First-principles data

WMoSr₂O₆ (space group P1̄, no. 2); BEEF-vdW; formation energy -2.43 eV/atom
CdMnSr₂O₂Se₂ (space group Cm, no. 8); WC; net magnetization 0.00 Bohr magnetons per atom
monoclinic Ag₂CO₃, pressurized to 7.5 GPa; DFT-r2SCAN; V/N 11.2 Å³/atom; vs measured: Ag2CO3 (P21/m) at ambient pressure: volume 12.57 Å³/atom (diffraction)
AlCo2Ga (space group Fm-3m); HISS; lowest zone-center optical phonon frequency (negative if imaginary) 256.4 1/cm
GaHgI₄ (space group P1̄, no. 2); HSE06+D3(BJ); theoretical E_gap 2.85 eV
Li₂RbCsS₂ (space group P4mm, no. 99); DFT-PBEsol; Debye temperature from elastic constants 239.3 K
AlGaN₂ (space group P4/mmm, no. 123), under uniaxial strain of -3% in the [100] direction; DFT-HSE06; theoretical min. direct gap 3.854 eV
GaAg₂Sr (space group R3̄m, no. 166), under uniaxial strain of +1.6% in the [11̄00] direction; r²SCAN+D3(BJ)-ATM; V/N 24.1 Å³/atom
anti-CdI2-type Ta₂C; HISS; density of states within about 0.2 eV of the Fermi energy 0.197 states/eV per atom
GaInCa₆O₂ (space group Fm3̄m, no. 225), pressurized to 1 GPa; DFT-r2SCAN; theoretical E_gap 0.00 eV
InCoSc₂ (space group P4/mmm, no. 123); DFT-r2SCAN (remark: without LO-TO splitting); top zone-centre optical mode 264 1/cm
LiNa₂BrI₂ (space group Cmcm, no. 63); AM05 (remark: doubtful: it includes the strain energy of another functional's geometry); mixing energy relative to Na₃BrI₂ and Li₃BrI₂ in the I4/mmm structure 9.776 meV per atom
Ga₂Ag₂Se₃Te (space group C2, no. 5); DFT-PBEsol (remark: without LO-TO splitting); top zone-centre optical mode 232 1/cm
TePBr (space group P3m1, no. 156); HSE06+D3(BJ); theoretical min. direct gap 1.221 eV; hole effective mass (harmonic mean over directions) 0.627 m_0; GH 25.76 GPa; Young's modulus (Voigt–Reuss–Hill average) 63.10 GPa; elastic stiffness constant C11 103.0 GPa; elastic stiffness constant C12 21.99 GPa
VTiHfN₃ (space group Imm2, no. 44); PET-OMat-S (machine-learned potential); lowest zone-center optical phonon frequency (negative if imaginary) 124.3 1/cm
Ag3Ga (space group Pm-3m), -1.6% biaxial strain in the (111) plane; DFT-PBEsol; density of states within about 0.2 eV of the Fermi energy 0.305 states/eV per atom; Fermi-surface average of vF 11.44 10⁵ m/s; energy relative to the unstrained structure 5.247 meV per atom; mean in-plane stress σ∥ (positive = tensile) -3.134 GPa
CdSbP (space group C2, no. 5), +1.5% strain along the [100] axis, no transverse cell relaxation; DFT (LDA); energy relative to the unstrained structure 1.386 meV per atom; axial stress under uniaxial loading (tensile positive) 1.150 GPa
KSbS₂ (space group C2/c, no. 15); DFT-HSE06; theoretical E_gap 2.29 eV; vs measured: band gap 1.67 eV (polycrystal, 300 K, database entry flagged as not calculated)
Sn₂Cd₃Te₅ (space group C2/m, no. 12); DFT-r2SCAN; theoretical density 6.802 g/cc; mean NN distance 3.052 Å; cell parameter a 13.79 Å; lattice parameter b 6.221 Å; lattice constant c 9.748 Å; β angle of the conventional unit cell 134.9 deg
RuSrTeO₆ (space group P312, no. 149); BEEF-vdW; net magnetization 0.22 Bohr magnetons per atom
Y3ScPt4 (space group P4/mmm); DFT-PBEsol; lowest zone-center optical phonon frequency (negative if imaginary) 44.06 1/cm; phonon-limited basal-plane resistivity at 300 K 13.29 μΩ·cm; phonon-limited resistivity along the c axis at 300 K 20.17 μΩ·cm; electron-phonon coupling constant λ 0.428; average distance an electron travels between collisions at 300 K 7.413 nm
HfTe₂ (space group C2/m, no. 12); rVV10; V/N 31.4 Å³/atom
ZnBaGe (space group P6̄m2, no. 187); DFT-PBEsol; lowest zone-center optical phonon frequency (negative if imaginary) 87.93 1/cm
Ga₂Rb₂SiGe (space group P6̄m2, no. 187), +3% biaxial (0001) strain at constant perpendicular cell length; MACE-MPA-0 (machine-learned potential); lowest zone-center optical phonon frequency (negative if imaginary) 38.97 1/cm
BiMgCaBr (space group R3̄m, no. 166); HSE06+D3; theoretical min. direct gap 2.019 eV
Cd₃Pt₂ (space group P3̄m1, no. 164); PET-OMat-S (machine-learned potential); GH 26.38 GPa; Young's modulus (Voigt–Reuss–Hill average) 72.81 GPa; elastic stiffness constant C11 134.3 GPa; elastic stiffness constant C12 89.57 GPa; elastic stiffness constant C13 69.26 GPa; elastic stiffness constant C33 187.2 GPa
BeCaBaN₂ (space group Cmcm, no. 63); DFT-PBEsol; V/N 17.1 Å³/atom
AlGaIn₂P₃Sb (space group Cm, no. 8); DFT-r2SCAN; V/N 25.0 Å³/atom
W2Mo2Si7Ge (space group I4mm); DFT-HSE06; V/N 13.5 Å³/atom
Rh2In3Sn (space group Fmm2); BEEF-vdW; theoretical E_gap 0.00 eV
BeCdZnTe2Se (space group C2); DFT-HSE06; theoretical E_gap 2.13 eV
LaO2 (space group C2/m); PET-OMat-S (machine-learned potential); V/N 15.7 Å³/atom